Simulation summary

Y3Ni2C4I (Amm2) was studied in a learned potential, on slabs that it relaxed and DFT didn't, where its area-weighted surface energy of the Wulff shape (MLIP-relaxed slabs, no DFT relaxation) equals 0.66 J/m^2, its percentage area of the dominant form in the equilibrium habit, from slabs optimised with a machine-learned interatomic potential and not DFT equals 66 %, its flatness of the Wulff construction from slabs optimized with a machine-learned interatomic potential and not with DFT equals 4.21, its elongation of the Wulff polyhedron based on surface slabs relaxed by a machine-learned force field instead of DFT equals 1.13 and its Wulff particle sphericity Ψ (surface slabs relaxed by a machine-learning force field, not DFT) equals 0.66. Within HSE06 hybrid DFT, GdAlO3 (Ia-3) is found to have a theoretical VBM–CBM gap of 5.50 eV. In the lab, GdAlO3 (Pnma) shows an optical gap of 7.08 eV (host exciton energy). ordered Mg0.6Zn0.4O (C2/m) was studied in HSE06 hybrid DFT, where its theoretical VBM–CBM gap equals 4.43 eV. Within DFT (PBEsol), Cs4HfIn4SiP8 (I222) is found to have an elastic shear modulus of 15 GPa and a modulus of elasticity in tension of 37 GPa. The (1 0 1) facet of CaPbS2 (I41/amd) was studied in r2SCAN+rVV10, where its surface formation energy equals 0.59 J/m^2. Be2GaPN4 (I-42m) was studied in an optimally tuned hybrid (PBE-based, with a spin-orbit correction), where its theoretical Eg,dir − Eg,fund (OT hybrid functional) equals 0.00 eV. Within r2SCAN meta-GGA, IrAsS (Pmn21) is found to have a net magnetization of 0.00 Bohr magnetons per atom. Within a search for surface states (r2SCAN+rVV10), NH4TlGe2Cl6 (Pc) (face: (0 1 0), atoms: as cut) is found to have a theoretical portion of the bandgap spanned by surface states of 0.32 eV, a theoretical band gap narrowing due to occupied surface states of 0.00 eV and a theoretical energy depth to which empty surface states extend into the bandgap of 0.32 eV. Within G0W0 with spin-orbit coupling, Cd2ZnBeS4 (I-4) is found to have a theoretical VBM–CBM gap of 3.47 eV. Al incorporated on the Hf sublattice (AlHf) in Hf2TaO2N3 (Cmcm) was studied in the study of a defect (r2SCAN, against HSE06's band edges), where its defect formation energy at mid-gap under the most favorable growth conditions equals 2.25 eV. PbTiSnO6 (P21/c) (gap: HSE06) was studied in the Bethe-Salpeter equation (on r2SCAN's bands), where its lowest singlet exciton binding energy from the Bethe–Salpeter equation equals 0.165 eV, its energy of the first bright exciton relative to the lowest singlet exciton equals 145 meV and its energy spacing from the lowest singlet exciton (S1) to the first nondark one equals 145 meV. The (20-21) facet of CaNi3B2 (P6/mmm) (non-spin-polarized) was studied in DFT (PBEsol), where its work function Φ equals 3.63 eV. Li2BiTaO6 (R-3) was studied in r2SCAN+rVV10, where its E_f equals -2.13 eV atom⁻¹. Within the study of a defect (r2SCAN+rVV10, against HSE06's band edges), Zr on Al's site in CdAl2SnN4 (Pc) is found to have a defect formation energy at mid-gap under the most favorable growth conditions of 0.14 eV. Within r2SCAN meta-GGA, Pt2SbTe (P-6m2) is found to have an elastic shear modulus of 22 GPa and a modulus of elasticity in tension of 62 GPa. CuHgBeInTe4 (I-4) was studied in HSE06 hybrid DFT, where its E_f equals -0.39 eV atom⁻¹. PdNb9S16 (P-3m1) was studied in r2SCAN meta-GGA (remark: the magnetic order is undecided), where its largest local moment equals 0.92 μ_B, its magnetization equals 0.00 T, its unsigned degree of spin polarisation at EF equals 0.00 % and its energy of the lowest non-ferromagnetic order relative to the ferromagnetic state equals -1 meV per magnetic atom. Within r2SCAN meta-GGA, the (0 0 1) facet of ScTiCo2Si2 (P21/m) is found to have a work function Φ of 3.22 eV. Sr4IrO6 (R-3c) was studied in r2SCAN+rVV10 (remark: the magnetic order is undecided), where its net magnetization equals 0.09 Bohr magnetons per atom. IrTl (P4/mmm) was studied in r2SCAN+rVV10, where its net magnetization equals 0.00 Bohr magnetons per atom. Within r2SCAN meta-GGA, α-NaAlO2 (R-3m) is found to have an elastic shear modulus of 109 GPa and a modulus of elasticity in tension of 266 GPa. orthorhombic Ag2SO4 (Fddd) was studied in r2SCAN meta-GGA, where its net magnetization equals 0.00 Bohr magnetons per atom. The (1 1 0) facet of SrY2Ge4O12 (P4/nbm) was studied in r2SCAN meta-GGA, where its ionization potential equals 5.94 eV. Within r2SCAN meta-GGA, the (1 1 2) facet of Ti2Co3Ni3 (Pmmm) is found to have a work function Φ of 4.73 eV.